1. cesium tellurium chloride (space group #225): LDA crystallographic density Dx 3.952 g/cm3, ⟨dNN⟩ 2.753 angstrom, cell length a 10.06 angstrom, ⟨dNN⟩ (Cs site, 12-fold coordination) 3.557 angstrom [measured: density = 3.51 g/cm³ (cubic), a = 10.45 Å (J1_1 (K2PtCl6 type))]
2. VCo2Pb (space group #225): PBE crystallographic density Dx 10.87 g/cm3, ⟨dNN⟩ 2.652 angstrom, cell length a 6.125 angstrom, ⟨dNN⟩ (Pb site, 8-fold coordination) 2.652 angstrom
3. Ce2Ni2In (space group #127): PBE crystallographic density Dx 8.197 g/cm3, ⟨dNN⟩ 2.794 angstrom, cell length a 7.537 angstrom, c-axis lattice parameter 3.655 angstrom, ⟨dNN⟩ (Ce site, 6-fold coordination) 2.886 angstrom [measured: a = 7.499, c = 3.751 Å (U3Si2 type)]
4. SiGeO4 (space group P-421m): PBE crystallographic density Dx 5.141 g/cm3, ⟨dNN⟩ 1.804 angstrom, cell length a 4.354 angstrom, c-axis lattice parameter 5.611 angstrom, ⟨dNN⟩ (Si site, 6-fold coordination) 1.813 angstrom
5. AgAl3 (space group #221): PBE crystallographic density Dx 4.624 g/cm3, ⟨dNN⟩ 2.883 angstrom, cell length a 4.078 angstrom, ⟨dNN⟩ (Ag site, 12-fold coordination) 2.883 angstrom
6. Hg3SnS2Te2 (space group #123): r²SCAN crystallographic density Dx 8.379 g/cm3, ⟨dNN⟩ 2.875 angstrom, cell length a 4.119 angstrom, c-axis lattice parameter 12.14 angstrom, ⟨dNN⟩ (Hg site, 6-fold coordination) 2.948 angstrom
7. ordered AlAs0.5P0.5 (space group #160): LDA crystallographic density Dx 3.118 g/cm3, ⟨dNN⟩ 2.380 angstrom
8. β-quartz germanium dioxide: PBEsol crystallographic density Dx 3.521 g/cm3, ⟨dNN⟩ 1.738 angstrom, cell length a 5.382 angstrom, c-axis lattice parameter 5.901 angstrom, ⟨dNN⟩ (Ge site, 4-fold coordination) 1.738 angstrom [measured: GeO2 (phase not stated): density = 4.25 g/cm³]
9. Hf2ZrRuN4 (space group #47): PBE crystallographic density Dx 11.03 g/cm3, ⟨dNN⟩ 2.220 angstrom, cell length a 3.225 angstrom, b-axis lattice constant 4.562 angstrom, c-axis lattice parameter 6.197 angstrom, ⟨dNN⟩ (Zr site, 6-fold coordination) 2.269 angstrom
10. Sb2AlAs3 (space group #119): r²SCAN crystallographic density Dx 4.825 g/cm3, ⟨dNN⟩ 2.613 angstrom, cell length a 4.026 angstrom, c-axis lattice parameter 21.03 angstrom, ⟨dNN⟩ (Sb site, 4-fold coordination) 2.789 angstrom
11. MoSnO4 (space group #31): PBEsol crystallographic density Dx 6.546 g/cm3, ⟨dNN⟩ 2.020 angstrom, cell length a 3.194 angstrom, b-axis lattice constant 9.385 angstrom, c-axis lattice parameter 4.717 angstrom, ⟨dNN⟩ (Mo site, 6-fold coordination) 2.022 angstrom
12. double perovskite Ba2ScTaO6 (space group Fm-3m): PBEsol crystallographic density Dx 7.189 g/cm3, ⟨dNN⟩ 2.187 angstrom, cell length a 8.199 angstrom, ⟨dNN⟩ (Sc site, 6-fold coordination) 2.104 angstrom [measured: a = 8.226 Å (powder, synchrotron X-ray diffraction)]
13. rock salt tantalum nitride: PBE crystallographic density Dx 15.03 g/cm3, ⟨dNN⟩ 2.208 angstrom, cell length a 4.417 angstrom, ⟨dNN⟩ (Ta site, 6-fold coordination) 2.208 angstrom [measured: density = 15.6 g/cm³ (δ, fcc), a = 4.336 Å (δ, NaCl type, 298 K)]
14. ZrMoTe4 (space group P-6m2): rev-vdW-DF2 crystallographic density Dx 7.009 g/cm3, ⟨dNN⟩ 2.824 angstrom, cell length a 3.697 angstrom, c-axis lattice parameter 13.96 angstrom, ⟨dNN⟩ (Zr site, 6-fold coordination) 2.883 angstrom
15. CoMnSSe (space group #160): PBEsol crystallographic density Dx 6.434 g/cm3, ⟨dNN⟩ 2.347 angstrom, cell length a 3.473 angstrom, c-axis lattice parameter 33.34 angstrom, ⟨dNN⟩ (Co site, 6-fold coordination) 2.418 angstrom
16. Zr4Co7Ge6 (space group #229): LDA crystallographic density Dx 8.771 g/cm3, ⟨dNN⟩ 2.468 angstrom, cell length a 7.716 angstrom, ⟨dNN⟩ (Zr site, 12-fold coordination) 2.754 angstrom
17. InB2N3 (space group #194): rev-vdW-DF2 crystallographic density Dx 3.780 g/cm3, ⟨dNN⟩ 1.764 angstrom, cell length a 3.055 angstrom, c-axis lattice parameter 19.40 angstrom, ⟨dNN⟩ (In site, 3-fold coordination) 1.764 angstrom
18. TaCu (space group #166): r²SCAN crystallographic density Dx 13.21 g/cm3, ⟨dNN⟩ 2.781 angstrom, cell length a 2.781 angstrom, c-axis lattice parameter 13.77 angstrom, ⟨dNN⟩ (Ta site, 12-fold coordination) 2.791 angstrom
19. VTi2MoSi8 (space group #123): LDA crystallographic density Dx 4.906 g/cm3, ⟨dNN⟩ 2.564 angstrom, cell length a 3.144 angstrom, c-axis lattice parameter 16.00 angstrom, ⟨dNN⟩ (Ti site, 10-fold coordination) 2.652 angstrom
20. lanthanum ferrite (space group #221): PBEsol crystallographic density Dx 7.236 g/cm3, ⟨dNN⟩ 2.068 angstrom, cell length a 3.819 angstrom, ⟨dNN⟩ (Fe site, 6-fold coordination) 1.910 angstrom [measured: LaFeO3 (orthorhombic perovskite, Pbnm setting, Pnma): density = 6.656 g/cm³ (X-ray density)]
21. K2Ag8Te3Se3 (space group Pmm2): PBEsol crystallographic density Dx 6.628 g/cm3, ⟨dNN⟩ 2.787 angstrom, cell length a 4.289 angstrom, b-axis lattice constant 10.50 angstrom, c-axis lattice parameter 8.684 angstrom, ⟨dNN⟩ (K site, 20-fold coordination) 3.910 angstrom
22. KAlHf2O6 (space group P4/mmm): PBEsol crystallographic density Dx 6.624 g/cm3, ⟨dNN⟩ 2.149 angstrom, cell length a 4.024 angstrom, c-axis lattice parameter 8.034 angstrom, ⟨dNN⟩ (Al site, 12-fold coordination) 2.662 angstrom
23. Ga (space group Cmcm): PBEsol crystallographic density Dx 6.379 g/cm3, ⟨dNN⟩ 2.700 angstrom, cell length a 2.762 angstrom, c-axis lattice parameter 3.265 angstrom, closest interatomic contact involving gallium 2.700 angstrom [measured: a = 2.9, b = 8.13, c = 3.17 Å (257 K, diffraction, on the paper's own axes); Ga (face-centred orthorhombic, Cmce): density = 5.91 g/cm³ (293 K)]
24. HfSi7C8 (space group #6): r²SCAN crystallographic density Dx 4.446 g/cm3, ⟨dNN⟩ 1.895 angstrom, cell length a 5.449 angstrom, b-axis lattice constant 3.135 angstrom, c-axis lattice parameter 10.30 angstrom, conventional-cell β 90.35 deg
25. PtRuNi2Si4 (space group #6): PBEsol crystallographic density Dx 8.377 g/cm3, ⟨dNN⟩ 2.333 angstrom, cell length a 5.488 angstrom, b-axis lattice constant 3.151 angstrom, c-axis lattice parameter 6.027 angstrom, conventional-cell β 90.06 deg
26. rutile-type nickel fluoride: PBEsol crystallographic density Dx 4.920 g/cm3, ⟨dNN⟩ 1.983 angstrom, cell length a 4.633 angstrom, c-axis lattice parameter 3.040 angstrom, ⟨dNN⟩ (Ni site, 6-fold coordination) 1.991 angstrom [measured: density = 4.72 g/cm³ (pycnometry in benzene), a = 4.65, c = 3.08 Å (rutile)]
27. Mg4S2SeTe (space group P2/m): PBEsol crystallographic density Dx 3.793 g/cm3, ⟨dNN⟩ 2.672 angstrom
28. WTiSe3Te (space group #156): PBE+D3(BJ) crystallographic density Dx 7.711 g/cm3, ⟨dNN⟩ 2.579 angstrom, cell length a 3.417 angstrom, c-axis lattice parameter 12.70 angstrom, ⟨dNN⟩ (Ti site, 6-fold coordination) 2.552 angstrom
29. cubic lead titanate, input space group Pmmm, No. 47: PBEsol crystallographic density Dx 8.354 g/cm3, ⟨dNN⟩ 2.122 angstrom, cell length a 3.920 angstrom, closest interatomic contact involving lead 2.772 angstrom [measured: a = 3.961 Å (cubic perovskite); PbTiO3 (P4mm): density = 7.9 g/cm³ (single crystal)]
30. EuZn2PAs (space group #156): PBEsol crystallographic density Dx 6.524 g/cm3, ⟨dNN⟩ 2.558 angstrom, cell length a 4.096 angstrom, c-axis lattice parameter 6.807 angstrom, ⟨dNN⟩ (Eu site, 6-fold coordination) 2.966 angstrom
31. TlAlNP (space group #160), 3 GPa: PBEsol crystallographic density Dx 6.940 g/cm3, ⟨dNN⟩ 2.156 angstrom, ⟨dNN⟩ (Al site, 4-fold coordination) 1.989 angstrom
32. cubic Laves phase NbCr2, +2% equibiaxial strain in (001): PBE crystallographic density Dx 7.722 g/cm3, ⟨dNN⟩ 2.573 angstrom, minimum first-shell coordination distance d_min of Cr 2.447 angstrom, d_max from Cr to its first coordination shell 2.503 angstrom, strain along the (001) plane normal -2.626 % [measured: unstrained NbCr2 (Fd-3m): density = 7.76 g/cm³]